With DD-PBE0, we obtain for K<sub>2</sub>SrSnS<sub>4</sub> [I-42m, tetragonal] (under biaxial strain of -4.5% in the (001) plane) a calculated E<sub>g</sub>^dir of 3.982 eV. Calculations on 1T-SnSe2 [P-3m1] with revM11 yield a calculated E<sub>g</sub>^dir of 5.993 eV. In the lab, SnSe2 (P-3m1) shows a smallest direct gap of 1.62 eV (CdI2 type, single crystal, 300 K, forbidden direct transitions, optical absorption edge). Calculations on AgBSnO4 [I-4] with evGW0@PBEsol yield a calculated E<sub>g</sub>^dir of 3.318 eV. With DFT (LDA), we obtain for MgHg<sub>2</sub>Te<sub>3</sub> [Imm2, orthorhombic] a calculated E<sub>g</sub>^dir of 0.201 eV. Calculations on SnGe2Si5 [Pmm2] (-1.2% biaxial strain in the (100) plane) with hybrid DFT (HSE06) yield a calculated E<sub>g</sub>^dir of 0.745 eV. Calculations on Cs3Br2I [P-3m1] (on the lattice of Cs3Cl2I) with HSEsol yield a calculated E<sub>g</sub>^dir of 4.915 eV. With DFT (r2SCAN), we obtain for GaAl<sub>2</sub>N<sub>3</sub> [Imm2, orthorhombic] (uniaxial [001] strain of +1.5%) a calculated E<sub>g</sub>^dir of 3.753 eV. Measurements on GaAl2N3 (alloy, P63mc) find a band gap of 4.87 eV (film, optical transmittance and reflectance). Calculations on Cs<sub>2</sub>CaS<sub>2</sub>O<sub>8</sub> [R-3m, rhombohedral] with mBJ yield a calculated E<sub>g</sub>^dir of 7.775 eV. Calculations on Y<sub>2</sub>H<sub>2</sub>SeS<sub>3</sub> [Pm, monoclinic] (uniaxial [010] strain of +1.5%) with HSE06+D3(BJ) yield a calculated E<sub>g</sub>^dir of 3.171 eV, a strain energy per atom of 1.141 meV per atom and an axial stress under uniaxial loading (tensile positive) of 1.155 GPa. Calculations on Cd4HgSSe4 [R3m] (-0.8% biaxial strain in the (0001) plane) with DD-r2SCANH yield a calculated E<sub>g</sub>^dir of 1.157 eV. With hybrid DFT (HSE06), we obtain for HfRuCoAl [F-43m, cubic] (remark: doubtful) a calculated E<sub>g</sub>^dir of 0.570 eV. Calculations on MgCu2SiSeTe3 [Cm] (+2.25% biaxial strain in the (001) plane, other dimensions held) with DFT (PBEsol) yield a calculated E<sub>g</sub>^dir of 0.505 eV. With hybrid DFT (HSE06), we obtain for TiRuFeGe [F-43m, cubic] (uniaxial [001] strain of +1.5%) a calculated E<sub>g</sub>^dir of 1.411 eV, a strain energy per atom of 3.081 meV per atom and an axial stress under uniaxial loading (tensile positive) of 5.096 GPa. Calculations on NaGeAs [R3m, rhombohedral] (using the NaGeP cell parameters) with PBE0 yield a calculated E<sub>g</sub>^dir of 2.890 eV. Calculations on AuAlS<sub>2</sub> [C2/c, monoclinic] (under biaxial strain of -0.75% in the (001) plane) with SCAN yield a calculated E<sub>g</sub>^dir of 1.438 eV. Calculations on InGa2AlAs4 [Pmm2] (on the lattice of InGa2AlP4) with evGW0@PBEsol yield a calculated E<sub>g</sub>^dir of 1.768 eV. Calculations on HfZr<sub>2</sub>Co<sub>3</sub>Zn<sub>3</sub>In<sub>3</sub> [Imm2, orthorhombic] (under biaxial strain of +0.5% in the (001) plane) with hybrid DFT (HSE06) (remark: doubtful: the gap is so narrow that the bands may be crossed or inverted) yield a calculated E<sub>g</sub>^dir of 0.369 eV. Calculations on KAgZrF<sub>6</sub> [P312, trigonal] with DFT (r2SCAN) yield a calculated E<sub>g</sub>^dir of 3.897 eV. Calculations on 27R-SiC [R3m] (+0.8% biaxial strain in the (0001) plane) with LAK yield a calculated E<sub>g</sub>^dir of 4.081 eV. When unstrained SiC (cubic, F-43m) is measured, the smallest direct gap is 6.0 eV (300 K). Calculations on TiSnSe<sub>4</sub> [P222<sub>1</sub>, orthorhombic] with hybrid DFT (HSE06) yield a calculated E<sub>g</sub>^dir of 2.116 eV. With HSEsol+SOC, we obtain for Ba2NF [R-3m] (+2.4% biaxial strain in the (0001) plane) a calculated E<sub>g</sub>^dir of 1.774 eV. Calculations on InSbF<sub>6</sub> [C2/m, monoclinic] with r2SCAN50 yield a calculated E<sub>g</sub>^dir of 7.734 eV. Calculations on K<sub>2</sub>Li<sub>2</sub>SeTe [P4mm, tetragonal] (uniaxial [110] strain of +1.2%) with r2SCAN+D3(BJ) yield a calculated E<sub>g</sub>^dir of 3.105 eV. With DD-RSH-CAM+SOC, we obtain for baddeleyite-type scandium oxyfluoride a calculated E<sub>g</sub>^dir of 8.722 eV. With DFT (LDA), we obtain for antiperovskite Mg<sub>3</sub>NBi a calculated E<sub>g</sub>^dir of 0.731 eV. With rSCAN, we obtain for InAlPAs [Cc] a calculated E<sub>g</sub>^dir of 1.727 eV. Calculations on SnSiSSe3 [P3m1] with optB88-vdW yield a calculated E<sub>g</sub>^dir of 0.974 eV. Calculations on TlSnI3 [R-3] with r2SCAN0 yield a calculated E<sub>g</sub>^dir of 3.396 eV. Calculations on GaAl<sub>2</sub>BN<sub>4</sub> [I-4, tetragonal] with hybrid DFT (HSE06) yield a calculated E<sub>g</sub>^dir of 4.364 eV. Calculations on Sb<sub>4</sub>O<sub>2</sub>S<sub>2</sub>TeSe [Cm, monoclinic] (uniaxial [010] strain of -1%) with HSE06+D3(BJ) yield a calculated E<sub>g</sub>^dir of 1.198 eV. With hybrid DFT (HSE06), we obtain for MgZnSSe [Pmm2, orthorhombic] (pressurized to 2 GPa) a calculated E<sub>g</sub>^dir of 3.299 eV. With mTASK, we obtain for AgAlGeO<sub>4</sub> [I-4, tetragonal] a calculated E<sub>g</sub>^dir of 3.742 eV.